Task: estimate the RPBE result for HoPt3 intermetallic in Pm-3m, cubic.
Answer: volume 18 Å3/atom
When it is measured, the volume is 16.71 Å³/atom (diffraction).

Q: What does AM05 give for NdPt2 intermetallic in Fd-3m, cubic?
A: The volume is 19 Å3/atom.
Measurements on it find a volume of 18.98 Å³/atom (diffraction).

Task: estimate the vdW-DF3-opt2 result for alpha-BiTaO4.
Answer: volume 14 Å3/atom
In the lab, BiTaO4 (Pnna) shows a volume of 13.72 Å³/atom (diffraction).

Q: What does rVV10 give for Heusler Pd2ZrIn?
A: The volume is 19 Å3/atom.

Q: What does optB86b-vdW give for CaCu5-type LaNi5 in P6/mmm, hexagonal?
A: The volume is 14 Å3/atom.
Experimentally, it has a volume of 14.42 Å³/atom (diffraction).

Q: What does RPBE give for BaSrTi2O6 in Fm-3m?
A: The volume is 13 Å3/atom.

Task: estimate the DFT (PBEsol) result for CdCl2-type NiCl2.
Answer: volume 20 Å3/atom
Experiment gives NiCl2 (R-3m) a volume of 20.31 Å³/atom (diffraction).

Q: What does B3LYP give for Ti3SiC2 in P63/mmc, hexagonal?
A: The volume is 12 Å3/atom.
When Ti3SiC2 (P63/mmc) is measured, the volume is 11.89 Å³/atom (diffraction).

Q: What does SCAN give for calcium aluminum oxide (Ca12Al14O33) in I-4, tetragonal?
A: The volume is 14 Å3/atom.

Task: estimate the DFT (PBE) result for β-CdTeO3.
Answer: volume 16 Å3/atom
Experimentally, it has a volume of 14.95 Å³/atom (293 K, diffraction).

Q: What does r²SCAN+D4 give for periclase (MgO)?
A: The volume is 9 Å3/atom.
As measured, it has a volume of 9.34 Å³/atom (296 K, diffraction).

Q: What does DFT (r2SCAN) give for Ruddlesden-Popper Sr2TiO4 in I4/mmm, tetragonal?
A: The volume is 14 Å3/atom.
Measurements on it find a volume of 13.58 Å³/atom (diffraction).